DFT results

According to r2SCAN, from the optical spectrum, PaAs (space group Fm-3m) (wavelength: 633, thickness: 10) has a plasma frequency ωp of the free electrons of 2.61 eV.
According to r2SCAN, LuZrTcBe (space group P4mm) has a volume of 18 Å³/atom.
At the HSE06 level, NaCa3Ag2Sb3 (space group Amm2) shows a computed bandgap energy of 0.8 eV.
According to r2SCAN+rVV10, Zn2PCl (space group P3m1) has a formation energy of -0.6 eV/atom.
According to r2SCAN+rVV10, TlICl (space group P21/c) has a formation energy of -0.8 eV/atom.
At the HSE06 level, Ca3GeS4 (space group R3m) shows a computed bandgap energy of 1.6 eV.
According to r2SCAN, BaIn4 (space group I4/mmm) has a minimum over directions of the r2SCAN phonon-limited resistivity ρ at 300 K of 22.10 μΩ cm, a r2SCAN electrical resistivity anisotropy ratio (max/min) of 2.86, a ρph(77 K) from Ziman's formula with r2SCAN of 6.41 μΩ cm, a temperature coefficient of the phonon-limited resistivity at 300 K in r2SCAN of 0.34 % per K, a Drude relaxation time at 300 K of 11.4 fs and a r2SCAN plasma frequency of 3.90 eV.
At the r2SCAN+rVV10, for the best-conducting or the mean polarisation level, Hf2NF2 (space group P-3m1) shows an Epl of the lowest plasmon mode (best-conducting or average polarization) of 5.14 eV.
According to r2SCAN+rVV10, La2O2Te (lanthanum oxytelluride) (space group I4/mmm) has a hole effective mass in the heaviest direction of 2.16 m₀, an energy separation to the next band at the valence band maximum of 1.07 eV, a closest approach in energy of the next band to the lowest conduction band in the vicinity of the CBM of 0.11 eV, a minimum splitting between the top two valence bands near the VBM of 0.00 eV, an absolute CBM offset between spin channels of 0.00 eV and an abs(Ev↑ − Ev↓) of 0.00 eV.
According to r2SCAN, CaRh6P4 (space group P-6m2) has a total magnetic moment per atom of 0.0 μB/atom.
At the a learned potential, quasi-harmonic to first order, on a structure that the potential relaxed and DFT didn't level, La4Rh3 (space group I-43d) shows an orientationally averaged coefficient of linear thermal expansion α at 300 K from a machine-learned interatomic potential of 11.1 ppm/K, a mean linear thermal expansion coefficient from 300 to 1000 K predicted by a machine-learning potential of 11.2 ppm/K, a MLIP-predicted mode-averaged Gruneisen parameter at T = 300 K of 1.43, a (∂P/∂T)_V at 300 K from a machine-learned interatomic potential of 2.30 MPa/K, an a-axis CTE at 300 K (MLIP) of 11.1 ppm/K and a coefficient of thermal expansion in the b direction at 300 K calculated with a machine learning interatomic potential of 11.1 ppm/K.
At the r2SCAN+rVV10 level, Zn2(NH2)F3 (space group P21/m) shows a total magnetic moment per atom of 0.0 μB/atom.
According to HSE06, CsSnCl3 (space group R3c) has a computed bandgap energy of 3.4 eV. In the lab, CsSnCl3 (cubic perovskite, Pm-3m) shows a band gap of 2.83 eV (powder, 300 K, UV-visible diffuse reflectance).
At the an independent-particle absorption spectrum (r2SCAN, shifted to HSE06's gap) level, KReO4 (space group I41/a) (gap: HSE06, wavelength: 589, thickness: 500) shows a computed optical absorption edge minus bandgap of 0.16 eV, a 589 nm refractive index of 1.87 and a birefringence Δn at 589 nm of 0.004. In the lab, it shows a refractive index of 1.643 (tetragonal, at 589 nm).
According to an independent-particle absorption spectrum (r2SCAN, shifted to HSE06's gap), Ba3Nb6Si4O26 (space group P-62m) has a birefringence Δn at 589 nm of 0.142, a 589 nm refractive index of 2.07 and a computed optical absorption edge minus bandgap of 0.37 eV.
At the r2SCAN+rVV10 level, NaZnPS4 (space group I-4) shows a computed bandgap energy of 2.7 eV.
At the r2SCAN+rVV10 level, α-gallium germanium telluride shows a computed Kane parameter Ep for the transition across the lowest direct bandgap of 1.00 eV and a computed optical absorption edge minus bandgap of 0.77 eV.
According to r2SCAN, Rh3PtP2 (space group P-4m2) has a ρ_calc of 11.01 g cm⁻³, a signed distance to the hull of all other phases (positive above) of -1 meV/atom, a cohesive energy per atom of 5.55 eV/atom and a DOS(EF) of 0.22 per eV per atom.
At the r2SCAN level, Rh2TlIn (space group Fm-3m) shows a volume of 17 Å³/atom.
According to r2SCAN, Ba8Hf7TiO24 (space group C2/m) has a total magnetic moment per atom of 0.0 μB/atom.
At the r2SCAN+rVV10 level, KNbB2O6 (space group Cm) shows a low-frequency dielectric constant of 13.
At the r2SCAN level, LiLuO2 (space group Pnma) shows a computed bandgap energy of 4.9 eV.
According to r2SCAN+rVV10, Ti5CuSb2 (space group I4/mcm) has a total magnetic moment per atom of 0.0 μB/atom.
According to r2SCAN, Ba3In2MoO9 (space group P-3m1) has a ρ_calc of 6.77 g cm⁻³, a signed distance to the hull of all other phases (positive above) of 8 meV/atom and a cohesive energy per atom of 5.34 eV/atom.
According to r2SCAN+rVV10, NaPF6 (sodium hexafluorophosphate) (space group P63) has a total magnetic moment per atom of 0.0 μB/atom.
At the HSE06 level, KNO2 (potassium nitrite) (space group Cm) shows a computed minimum direct band gap of 4.67 eV.
According to the Bethe-Salpeter equation for an X-ray absorption spectrum (on r2SCAN's bands), NOF3 (space group R3m) has a BSE-calculated cross-section σ at the first peak of the fluorine K-edge NEXAFS spectrum of 4.466 Mb.
At the r2SCAN+rVV10 level, MgSnN2 (magnesium tin nitride) (space group Pna21) shows an electron density-of-states effective mass of 0.18 m₀, an effective electron mass mn* in the direction of lowest mass of 0.18 m₀, a m*e along the heaviest axis of 0.20 m₀, a vertical energy gap from the conduction band edge to the next band up of 2.58 eV, a hole DOS mass of 1.62 m₀ and a hole effective mass in the lightest direction of 0.49 m₀.
According to r2SCAN, KBaHg2Sn2 (space group P-3m1) has a formation energy of -0.4 eV/atom.
According to r2SCAN, CsY3S4 (space group R-3m) has a ρ_calc of 4.41 g cm⁻³, a signed distance to the hull of all other phases (positive above) of 10 meV/atom, a cohesive energy per atom of 5.30 eV/atom and a DOS(EF) of 0.34 per eV per atom.
At the HSE06 level, HeCs2PdI6 (space group Fm-3m) shows a computed minimum direct band gap of 1.10 eV.
At the r2SCAN+rVV10 level, K2ZnSn2Se6 (space group P4/ncc) shows a ρ_calc of 4.37 g cm⁻³, a signed distance to the hull of all other phases (positive above) of 0 meV/atom and a cohesive energy per atom of 3.28 eV/atom. Experiment gives K2ZnSn2Se6 (tetragonal) a density of 4.366 g/cm³ (calculated from the unit cell, X-ray).